First-principles data

Formula  Space group  experiment  Theory  Result
C12H8B2I2  C2/m  -  r2SCAN+rVV10  Vzz at the B nucleus 3.58 ×10²¹ V/m²; (Vxx − Vyy)/Vzz at the B site 1; B NQCC (absolute value) 3.51 MHz; maximum boron nuclear quadrupole resonance (NQR) frequency 2.03 MHz; Vzz at the I nucleus 57.1 ×10²¹ V/m²; (Vxx − Vyy)/Vzz at the I site 0.52
C12H9CoO4  C2/c, #15  -  r2SCAN+rVV10  cell volume per atom 9.0 A^3/atom
γ-germanium monotelluride  Pnma, #62  GeTe (Fm-3m): volume = 27.27 Å³/atom (diffraction)  r2SCAN+rVV10  cell volume per atom 26.7 A^3/atom
BaMnC  P4/nmm  -  r2SCAN+rVV10  bulk modulus 58 GPa